With rSCAN, we obtain for ordered Sn0.875Ge0.125O (Cm) a calculated band gap of 1.6 eV.
Calculations on 8H-ZnS (P63mc) (-1.2% biaxial strain in the (0001) plane) with GGA-PBEsol yield a volume of 19 Å³/atom. Measurements on unstrained ZnS (8-layer polytype, P63mc) find a volume of 19.71 Å³/atom (diffraction).
With PBEsol+D3(BJ), we obtain for rock-salt silver chloride (-0.5% isotropic strain within the (001) plane) an electron effective mass of 0.25 m_e. In experiments on unstrained AgCl (Fm-3m), the electron mass is 0.302 m_e.
With MACE-MPA-0 (machine-learned potential), we obtain for ZrW3Si4 (Cmc2_1) a lowest optical phonon at the zone centre (negative if imaginary) of -58.31 cm⁻¹.
With SevenNet-0 (machine-learned potential), we obtain for Zr3CN2 (P-3m1) (+1% isotropic strain within the (0001) plane) a volume of 13 Å³/atom.
With revPBE, we obtain for Co2PtPdSi2 (P-4m2) (under uniaxial strain of +4.5% in the [001] direction) a density of states within about 0.2 eV of the Fermi level of 0.544 states/eV per atom.
With MACE-MPA-0 (machine-learned potential), we obtain for MgSnAs2 (R3m) (under uniaxial strain of -1.5% in the [0001] direction) an energy relative to the unstrained cell of 0.930 meV/atom and a uniaxial stress, positive in tension of -0.683 GPa.
With Tersoff (force field), we obtain for ordered Ge0.25Si0.75 (C2/m) a lowest optical phonon at the zone centre (negative if imaginary) of 142.6 cm⁻¹.
With GGA-PBEsol, we obtain for HfN (P63/mmc) (+1% biaxial strain in the (0001) plane, other dimensions held) a mean distance to the nearest neighbour of 2.271 Å, a shortest distance from Hf to its first shell of neighbours of 2.271 Å and a longest distance from Hf to its first shell of neighbours of 2.271 Å.
Calculations on ordered Hf0.25Zr0.75O2 (P-42m) (+1% isotropic strain within the (001) plane) with GGA-PBEsol yield an energy relative to the unstrained cell of 3.649 meV/atom and a mean in-plane stress, positive in tension of 5.596 GPa.
With GGA-PBEsol, we obtain for tin carbide (SnC) (P6_3mc) an electron effective mass of 0.08 m_e.
With GGA-PBE, we obtain for In2AlAs3 (I-4m2) (-3.6% isotropic strain within the (110) plane) a lattice constant a of 4.263 Å, a lattice constant c of 17.46 Å, a density of 5.051 g/cm³, a mean distance to the nearest neighbour of 2.557 Å, a shortest distance from In to its first shell of neighbours of 2.625 Å and a longest distance from In to its first shell of neighbours of 2.635 Å.
With GGA-PBEsol, we obtain for Au2CuSn3 (P-3m1) (+1.5% axial strain along [0001] at fixed cross-section) a mean distance to the nearest neighbour of 2.723 Å, a shortest distance from Au to its first shell of neighbours of 2.627 Å and a longest distance from Au to its first shell of neighbours of 2.873 Å.
Calculations on Sr2PbZrO6 (Fm-3m) (under 5 GPa pressure) with GGA-PBEsol yield an electron effective mass of 0.38 m_e.
With PET-OMat-S+D3(BJ) (machine-learned potential), we obtain for MgF2 (Pa-3) a volume of 10 Å³/atom. Experiment gives MgF2 (P42/mnm) a volume of 10.73 Å³/atom (diffraction).
Calculations on RuFeNiAl (F-43m) (under uniaxial strain of +1.6% in the [111] direction) with GGA-PBE yield a density of states within about 0.2 eV of the Fermi level of 0.806 states/eV per atom, a mean Fermi velocity of 2.360 10⁵ m/s, a spin polarisation near the Fermi level of -63.78 %, a largest spin moment on one atom of 2.930 μB, an energy relative to the unstrained cell of 2.761 meV/atom and a uniaxial stress, positive in tension of 4.435 GPa.
Calculations on indium bismuthide (InBi) (P4/nmm) (+2.4% axial strain along [001] at fixed cross-section) with r2SCAN+D3(BJ) yield a density of states within about 0.2 eV of the Fermi level of 0.251 states/eV per atom.
Calculations on calcite-type gallium borate (+2% isotropic strain within the (10-10) plane) with r²SCAN yield a volume of 9 Å³/atom. As measured, unstrained GaBO3 (R-3c) has a volume of 8.53 Å³/atom (100 K, diffraction).
Calculations on L21 TiZr2Al with DFT-LDA (remark: not the ground state) yield a density of states within about 0.2 eV of the Fermi level of 1.465 states/eV per atom, a mean Fermi velocity of 1.885 10⁵ m/s, a spin polarisation near the Fermi level of 13.95 % and a largest spin moment on one atom of 0.514 μB.
With PET-OMAD-S (machine-learned potential), we obtain for VWCO (R3m) a shear modulus (Hill average) of 36.67 GPa, a Young's modulus (Hill average) of 103.8 GPa, an elastic constant C11 of 248.8 GPa, an elastic constant C12 of 172.3 GPa, an elastic constant C13 of 189.9 GPa and an elastic constant C33 of 247.5 GPa.
Calculations on Zr2Fe3Ge (P6_3/mmc) (-3.6% equibiaxial strain in (0001), other strain components zero) with DFT-LDA yield a mean distance to the nearest neighbour of 2.472 Å, a shortest distance from Ge to its first shell of neighbours of 2.430 Å and a longest distance from Ge to its first shell of neighbours of 2.430 Å.
With r²SCAN, we obtain for ordered HfSnS3.5Te0.5 (Cm) (remark: doubtful: the gap is so narrow that the bands may be inverted) an electron effective mass of 0.27 m_e.
With GW (G0W0@PBE), we obtain for germanium disulfide (GeS2) (P4_2/nmc) a calculated smallest direct gap of 2.325 eV.
With r²SCAN, we obtain for PdPb2 (I4/mcm) (under uniaxial strain of -3% in the [001] direction) a lattice constant a of 7.007 Å, a lattice constant c of 5.729 Å, a density of 12.30 g/cm³, a mean distance to the nearest neighbour of 2.949 Å, a shortest distance from Pb to its first shell of neighbours of 2.991 Å and a longest distance from Pb to its first shell of neighbours of 3.714 Å. Experimentally, unstrained PdPb2 (CuAl2 type, I4/mcm) has a = 6.849, c = 5.833 Å (X-ray diffraction).
With GGA-PBEsol, we obtain for Ta2NbSi6 (C222) a volume of 14 Å³/atom.
With GGA-PBE, we obtain for FePtPdNi (Pmmm) (under uniaxial strain of +1% in the [001] direction) a lattice constant a of 3.668 Å, a lattice constant b of 3.835 Å, a lattice constant c of 3.904 Å, a density of 12.58 g/cm³, a mean distance to the nearest neighbour of 2.653 Å and a shortest distance from Pd to its first shell of neighbours of 2.653 Å.
With GFN1-xTB (tight binding), we obtain for Pb3CdTe4 (Imma) (-1.6% isotropic strain within the (100) plane) a volume of 29 Å³/atom.
Calculations on Pb2In2O5 (Ima2) with RPBE yield a hole mass (harmonic mean over directions) of 1.276 m_e.
With GGA-PBEsol, we obtain for Ti6VC2N5 (R3m) (+1.5% isotropic strain within the (0001) plane) a density of states within about 0.4 eV of the Fermi level of 0.402 states/eV per atom, an energy relative to the unstrained cell of 7.507 meV/atom and a mean in-plane stress, positive in tension of 8.556 GPa.
With GGA-PBE, we obtain for ordered Ba0.5Sr0.5ZnGe (P-6m2) a lattice constant a of 4.388 Å, a lattice constant c of 9.629 Å, a density of 5.180 g/cm³ and a mean distance to the nearest neighbour of 2.848 Å.
With r²SCAN, we obtain for PdMg (R-3m) a calculated band gap of 0.0 eV.
With GGA-PBEsol, we obtain for BaCuNiP2 (I-4m2) a volume of 18 Å³/atom.